rock-salt ClNa (space group Fm-3m)
functional: DD-RSH-CAM
calculated E_gap: 9.0 eV
measured: band gap = 8.5 eV